First-principles data

Pt6AuBi [Fm-3m] was studied in SCAN, where its volume equals 16.2 A^3/atom.

Sr2CaSbBrCl2 [P4/mmm] was studied in PET-OMAD-S (machine-learned potential), where its Hill shear modulus equals 18.18 GPa, its Young's modulus E in the Hill approximation equals 45.64 GPa, its C11 equals 68.41 GPa, its C12 equals 8.26 GPa, its C13 equals 10.08 GPa and its C33 equals 88.32 GPa.

C3IN [P21/m] was studied in rVV10, where its formation energy from the elements equals 0.58 eV atom⁻¹.

epsilon-Cu3Sn [Pmmn] ((001) plane strained biaxially by +1.6%, remaining dimensions unchanged) was studied in LDA (VWN), where its theoretical energy band gap equals 0.00 eV. When unstrained Cu3Sn (Cmcm) is measured, the band gap is 0 eV (metallic, no gap).

3R-WS2 [R3m] (P = 6 GPa) was studied in HSE06+D3(BJ), where its theoretical energy band gap equals 1.18 eV. When WS2 (3R, R3m) at ambient pressure is measured, the optical gap is 2.07 eV.

Within HSE06, Ti3Mo5 [P4mm] is found to have a theoretical energy band gap of 0.00 eV.

ordered Cd0.8Mg0.2Te [R3m] was studied in TASK, where its theoretical minimum vertical band gap equals 2.156 eV.

Pt [Fm-3m] was studied in GFN1-xTB (tight binding), where its volume equals 17.3 A^3/atom. Measurements on Pt (Fm-3m) find a volume of 15.08 Å³/atom (diffraction).

Within optB88-vdW, Ti2Co3NiAl6 [I4mm] is found to have a volume of 13.1 A^3/atom.

Within BEEF-vdW, MgCuAgSiSe4 [I-4] is found to have a formation energy from the elements of -0.51 eV atom⁻¹.

Ta2W3Ni [R-3m] was studied in PBEsol (remark: without LO-TO splitting), where its highest-frequency Γ mode without LO–TO splitting equals 317 cm^-1.

Gd3CoSn [Pm-3m] was studied in PET-OMat-S (machine-learned potential), where its frequency of the lowest Γ-point optical mode (negative values denote imaginary frequencies) equals 44.53 cm^-1.

Sr2MgWO6 [P-1] was studied in PBEsol, where its frequency of the lowest Γ-point optical mode (negative values denote imaginary frequencies) equals 16.08 cm^-1.

ordered Ga0.75Al0.25As0.5Sb0.5 [P3m1] was studied in LDA, where its volume equals 25.0 A^3/atom.

TiCuZnCd [Pmmm] was studied in rSCAN (remark: doubtful), where its average Fermi velocity equals 3.449 10⁵ m/s.

SrPtAuIn [R3m] was studied in SevenNet-l3i5 (machine-learned potential), where its formation energy from the elements equals -0.67 eV atom⁻¹.

Na2CdSnO4 [I-4] was studied in r2SCAN, where its formation energy from the elements equals -1.60 eV atom⁻¹.

Within PET-MAD-S 1.6 (machine-learned potential), CsInBiH [P3m1] (remark: without LO-TO splitting) is found to have a highest-frequency Γ mode without LO–TO splitting of 1473 cm^-1.

Within r2SCAN, spinel MgV2O4 (remark: not the ground state; without LO-TO splitting) is found to have a highest-frequency Γ mode without LO–TO splitting of 685 cm^-1.

CaLa2O4 [Fd-3m] was studied in MS0, where its hole eff. mass (directional harmonic avg.) equals 2.498 m_0.

scheelite-type BaMoO4 [I41/a] (-1.5% biaxial strain in the (001) plane) was studied in vdW-DF3-opt1, where its elastic strain energy equals 2.777 meV/atom and its ⟨σ∥⟩ (tension positive) equals -1.744 GPa.

Within SCAN+rVV10, Al6WO12 [R-3] is found to have a formation energy from the elements of -3.09 eV atom⁻¹.

Within PET-MAD-S 1.6 (machine-learned potential), TiNbIr6 [P4/mmm] is found to have a frequency of the lowest Γ-point optical mode (negative values denote imaginary frequencies) of 102.3 cm^-1.

Within PBEsol, AlInSiS [Cc] is found to have a Hill shear modulus of 27.06 GPa, a Young's modulus E in the Hill approximation of 70.54 GPa, a maximum zone-centre vibrational frequency of the computational cell of 461.2 cm^-1, an energy relative to the composition-weighted average of Al2SiS and In2SiS in their I-42d forms of -9.495 meV/atom, a Poisson's ratio (Hill) of 0.303 and a polycrystalline longitudinal sound velocity of 5.235 km s⁻¹.